Simulation summary

In the lab, CdI2 (4-layer polytype, P-3m1) shows a band gap of 3.1 eV (film, 150 nm, 295 K, optical absorption).
Task: estimate the LDA result for a Zn_Cd center (site 3 of 3) in CdI2 (space group P-3m1) (1 of 12 replaced).
Answer: computed widest gap in the density of states around EF 2.029 eV and computed E_gap (HOMO-LUMO) 2.029 eV

Q: What does PBEsol give for the (010) facet of Cr5Fe3 (space group Cmmm) (film thickness 5.9 Å) (remark: doubtful)?
A: The computed Eg is 0.0 eV.

Task: estimate the r²SCAN+rVV10 result for a Cu_Pt center in Cr3Si-type Nb3Pt (1 of 8 replaced).
Answer: density of states N(E) averaged over approximately EF ± 0.4 eV 1.001 states/eV per atom

As measured, undoped MgTe (β, wurtzite, P63mc) has a band gap of 3.49 eV (direct).
Task: estimate the OFR2 result for a Be_Mg center in wurtzite MgTe (space group P63mc) (12.5% Be-doped).
Answer: computed widest gap in the density of states around EF 2.540 eV and computed E_gap (HOMO-LUMO) 2.540 eV

Q: What does SOGGA give for Ga substituting for Ge (site 3 of 3) in La2Pt3AgGe4 (space group C222) (1 in 12)?
A: The density of states N(E) averaged over approximately EF ± 0.4 eV is 0.483 states/eV per atom.

Task: estimate the PBEsol result for S substituting for Se in Zn2OSe (space group I-42d) (1 in 8).
Answer: substitution energy E_sub -0.4 eV

Task: estimate the HSE06 result for the (100) facet of VSiSb (space group P4/nmm) (film thickness 3.5 Å).
Answer: magnetic moment 0.7 Bohr magnetons per atom

Q: What does r²SCAN give for the (100) surface of Ga3NAsSb (space group Imm2) (11.2 Å film)?
A: The average nearest-neighbor distance ⟨dNN⟩ is 2.240 angstrom, the film thickness (nucleus to nucleus) is 10.39 angstrom and the minimum interatomic distance is 1.912 angstrom.

Q: What does r²SCAN give for Mg4La2PtAg (space group Amm2)?
A: The lattice parameter along the a axis is 8.306 angstrom, the b-axis length is 4.461 angstrom and the unit-cell edge length c is 10.52 angstrom.

Task: estimate the SCAN+rVV10 result for a neutral O_i center in AsP (space group P3m1) (supercell of 36 atoms).
Answer: density of states N(E) averaged over approximately EF ± 0.4 eV 0.186 states/eV per atom

Task: estimate the EV93 result for the (001) facet of Zr2CuSi4 (space group Cmcm) (film thickness 9.2 Å).
Answer: computed Eg 0.0 eV

Q: What does PBEsol give for a Mn_Si center in Ge7Si (space group P1) (1 of 4 replaced)?
A: The computed E_gap (HOMO-LUMO) is 0.000 eV.